compound  symmetry  system  experiment  method  result
Y$_{4}$Se$_{3}$SCl$_{4}$  No. 42  shear strain of +2.25% between the [100] and [001] directions  -  rVV10  computed smallest valence-to-conduction band gap at the same k-point 2.313 eV
beta-beryllium oxide  -  -  BeO (P63mc): band gap 10.6 eV  HSE  computed smallest valence-to-conduction band gap at the same k-point 9.081 eV
MgZnS$_{2}$  No. 156  at 8 GPa  -  B3LYP  computed smallest valence-to-conduction band gap at the same k-point 4.397 eV
IrAsTe  No. 198  -  -  HSE  computed smallest valence-to-conduction band gap at the same k-point 2.040 eV
Ba$_{2}$ZrSnO$_{6}$  No. 225  at 4.5 GPa  BaZr0.5Sn0.5O3 (alloy, Pm-3m) at ambient pressure: band gap 4.2 eV (UV-vis diffuse reflectance at room temperature)  HISS  computed smallest valence-to-conduction band gap at the same k-point 7.152 eV
BaSr$_{2}$ZnSi$_{2}$O$_{8}$  No. 164  (11-20) in-plane biaxial strain of -1.5%  -  GGA-PBEsol  computed smallest valence-to-conduction band gap at the same k-point 4.768 eV
indium oxide  No. 148  shear strain of +1.5% between the [11-20] and [1-100] directions  unstrained In2O3 (cubic bixbyite, Ia-3): band gap 2.7 eV (single crystal, photoemission)  DD-r2SCANH  computed smallest valence-to-conduction band gap at the same k-point 3.701 eV
hafnium disulfide  No. 14  -  -  DD-RSH-CAM  computed smallest valence-to-conduction band gap at the same k-point 2.044 eV
CsScCdBr$_{6}$  No. 149  -  -  DD-r2SCANH  computed smallest valence-to-conduction band gap at the same k-point 5.997 eV
β-cristobalite-type germanium dioxide  No. 122  (001) in-plane biaxial strain of +3%  unstrained GeO2 (rutile, P42/mnm): band gap 4.68 eV  PBEsol+D3  computed smallest valence-to-conduction band gap at the same k-point 3.822 eV
LiLaS$_{2}$  No. 164  at the lattice parameters of LiYS$_{2}$  -  TASK  computed smallest valence-to-conduction band gap at the same k-point 2.814 eV
aluminum nitride  No. 225  -  AlN (F-43m): smallest direct gap 5.93 eV (film, spectroscopic ellipsometry)  LDA  computed smallest valence-to-conduction band gap at the same k-point 5.862 eV
K$_{2}$NaInI$_{4}$  No. 10  -  -  TPSSh  computed smallest valence-to-conduction band gap at the same k-point 3.575 eV
BeCdGe$_{2}$As$_{4}$  No. 82  -  -  HSE  computed smallest valence-to-conduction band gap at the same k-point 1.108 eV
Pb4SnSe5  R-3m  -  -  DD-PBE0  computed smallest valence-to-conduction band gap at the same k-point 0.329 eV
Al$_{2}$PbBr$_{6}$  No. 146  -  -  HSE06+D3  computed smallest valence-to-conduction band gap at the same k-point 3.520 eV
BSeCl  Amm2  +1% uniaxial strain along [010]  -  LDA  computed smallest valence-to-conduction band gap at the same k-point 1.676 eV
boron nitride  No. 42  shear strain of +5.4% between the [001] and [010] directions  BN (hexagonal (h-BN), P63/mmc): smallest direct gap 6.45 eV (film, doped, 300 K, photocurrent excitation spectroscopy)  GFN1-xTB (tight binding)  computed smallest valence-to-conduction band gap at the same k-point 3.864 eV
Zn$_{2}$Ge$_{2}$P$_{2}$SbAs  No. 1  -  -  HSE  computed smallest valence-to-conduction band gap at the same k-point 1.224 eV
In$_{4}$N$_{2}$PAs  No. 82  (001) in-plane biaxial strain of +3%  -  HSEsol  computed smallest valence-to-conduction band gap at the same k-point 0.220 eV; strain energy E$_{s}$ 12.39 meV atom⁻¹; average in-plane stress (tensile positive) 3.148 GPa
InAl$_{3}$P$_{3}$As  No. 25  -  -  PBEsol+D3  computed smallest valence-to-conduction band gap at the same k-point 1.465 eV
In$_{2}$Al$_{2}$PBi$_{3}$  No. 156  at the lattice parameters of In$_{2}$Al$_{2}$PSb$_{3}$  -  CAM-B3LYP  computed smallest valence-to-conduction band gap at the same k-point 1.691 eV
SrSnF6  P312  +5.4% shear strain between [11-20] and [1-100]  -  r2SCANh  computed smallest valence-to-conduction band gap at the same k-point 7.698 eV
CaSiTeO$_{6}$  No. 188  -  -  DD-r2SCANH  computed smallest valence-to-conduction band gap at the same k-point 7.409 eV